* LiCu2SbS4 (No. 82): SOGGA11 volume 20 Å3/atom
* Mg3HgS4 (No. 215): MACE-MPA-0 (machine-learned potential) volume 24 Å3/atom
* MgZnO2 (Pmmn), -1.5% biaxial strain in the (100) plane: PET-OMat-S (machine-learned potential) volume 10 Å3/atom
* W2Al2S7O (Imm2): PET-OMAD-S (machine-learned potential) volume 17 Å3/atom
* BaAgGa3 (No. 107), (001) in-plane biaxial strain of +0.8%: DFT-PBEsol volume 22 Å3/atom
* Ga2S2Te (No. 109): AM05 volume 26 Å3/atom
* Hg3Cd3SeTe5 (No. 156): DFT-r2SCAN volume 34 Å3/atom
* CaNiCuSi (No. 187): DFT-PBEsol volume 17 Å3/atom
* trigonal Ti2C (No. 166): DFT-PBEsol volume 13 Å3/atom
* LaInO3 (No. 194): MACE-MPA-0 (machine-learned potential) volume 16 Å3/atom [expt.: LaInO3 (Pnma): volume 13.97 Å³/atom (295 K, diffraction)]
* beta-ZrMo2O8, +2% uniaxial deformation along [100]: DFT-r2SCAN volume 13 Å3/atom [expt.: unstrained ZrMo2O8 (C2/c): volume 13.00 Å³/atom (diffraction)]
* AlSe (R3m): rev-vdW-DF2 volume 25 Å3/atom
* Ta3NbN2 (No. 156): AM05 volume 13 Å3/atom
* GeSiCSn (P3m1), at 15 GPa: MACE-MPA-0 (machine-learned potential) volume 17 Å3/atom
* orthorhombic SiS2, -0.75% uniaxial deformation along [010]: r²SCAN+D4 volume 24 Å3/atom [expt.: unstrained SiS2 (Ibam): volume 24.96 Å³/atom (diffraction)]
* Heusler MnIr2Al: r²SCAN+rVV10 volume 14 Å3/atom
* Zr3In2Zn (P4/mmm): DFT-r2SCAN volume 21 Å3/atom
* Ba2MgIn3 (No. 8), at p = 0.5 GPa: DFT-r2SCAN volume 33 Å3/atom
* BNbO4 (No. 216), (001) in-plane biaxial strain of -1%: DFT-PBEsol volume 18 Å3/atom [expt.: unstrained BNbO4 (I41/amd): volume 8.81 Å³/atom (diffraction)]
* Sn2NiF6 (P-3): rVV10 volume 14 Å3/atom
* Sc6O (P-31m), -1.5% uniaxial strain along [0001]: DFT-r2SCAN volume 21 Å3/atom
* ZrTi3N2S2 (No. 156): optB88-vdW volume 13 Å3/atom
* In2AlSb3 (No. 156): DFT-r2SCAN volume 33 Å3/atom
* CdNbAu2 (No. 123): SevenNet-0 (machine-learned potential) volume 19 Å3/atom
* TaC (No. 189): optB86b-vdW volume 12 Å3/atom [expt.: TaC (Fm-3m): volume 11.04 Å³/atom (diffraction)]
* V3Si (No. 123): AM05 volume 13 Å3/atom [expt.: V3Si (Pm-3n): volume 13.24 Å³/atom (diffraction)]
* CN (No. 58), (010) in-plane biaxial strain of -0.5%: DFT-PBEsol volume 6 Å3/atom
* Be2Hg2Se3Te (No. 160): DFT-PBEsol volume 24 Å3/atom
* BaZrF6 (No. 67): DFT-HSE06 volume 15 Å3/atom [expt.: volume 15.02 Å³/atom (293 K, diffraction)]
* KCuC2 (No. 12): DFT-r2SCAN volume 22 Å3/atom [expt.: KCuC2 (P42/mmc): volume 22.92 Å³/atom (diffraction)]
* NaInSe2 (P-3m1): DFT-HSE06 volume 24 Å3/atom [expt.: NaInSe2 (R-3m): volume 23.79 Å³/atom (diffraction)]
* NaAuTe (F-43m): PET-MAD-S 1.6 (machine-learned potential) volume 25 Å3/atom [expt.: NaAuTe (P63/mmc): volume 25.54 Å³/atom (diffraction)]